DFT results

With HISS, we obtain for NbNiSi3 (Cmmm) (+0.8% strain applied along the [001] axis) a theoretical band gap of 0.00 eV.

With DFT-PBEsol, we obtain for MnCu3Fe6Al6 (C2) ((010) in-plane biaxial strain of -0.5%) a longest distance from Cu to its first shell of neighbours of 2.951 Å and a strain normal to the (010) plane of 0.273 %.

Calculations on Zr3Bi2Sb (Cmcm) with PET-MAD-S 1.6 (machine-learned potential) yield a volume of 24.9 Å³ per atom.

Calculations on V2TaIr9 (P4/mmm) with DFT-r2SCAN yield a bulk modulus of 348 GPa.

With DFT-HSE06, we obtain for CaBAsO5 (P3_121) (constrained to the CaBPO5 lattice) a theoretical band gap of 5.35 eV.

Calculations on Cu3AsSe4 (P-43m) (-3% strain applied along the [001] axis) with DFT-PBEsol yield a density of states within about 0.2 eV of the Fermi level of 0.415 states/eV per atom, an energy relative to the unstrained cell of 2.265 meV/atom and a uniaxial stress, positive in tension of -1.111 GPa.

With DFT-r2SCAN, we obtain for CdMn3Se2Te2 (R3m) (constrained to the CdZn3Se2Te2 lattice) a largest spin moment on one atom of 4.507 μB.

With OFR2, we obtain for ZrPdGe (Pnma) an energy of formation of -0.93 eV per atom.

Calculations on CBr2Te4 (Pna2_1) with DFT (LDA) yield a hole mass (harmonic mean over directions) of 1.101 m_e.

With DFT-HSE06, we obtain for chalcopyrite ZnSnP2 (I-42d) (+2% biaxial strain in the (110) plane) a strain normal to the (110) plane of -1.089 %.

With DFT-HSE06, we obtain for paramontroseite vanadium dioxide (-2.4% biaxial strain parallel to (010), zero out-of-plane strain) (remark: doubtful) a theoretical band gap of 0.72 eV. In the lab, unstrained VO2 (monoclinic) shows a band gap of 0.6 eV (semiconducting phase, approximate value).

Calculations on C6H10F6N2Si (P2/c) (at 4 GPa) with PET-MAD-S 1.6+D3(BJ) (machine-learned potential) yield a volume of 8.0 Å³ per atom. When C6H10F6N2Si (P2/c) at ambient pressure is measured, the volume is 9.40 Å³/atom (100 K, diffraction).